Computed values

beta-gallium selenide, two-dimensional (2D) nanosheet, thickness of 3 layers; DFT-LDA; theoretical bandgap: 1.30 eV; vs measured: GaSe (P63/mmc): optical gap = 3.3 eV (nanostructure, 1 layer, cathodoluminescence)
ordered InP₀.₄As₀.₂Sb₀.₄ in R3m, rhombohedral; GGA-PBEsol; theoretical bandgap: 0.00 eV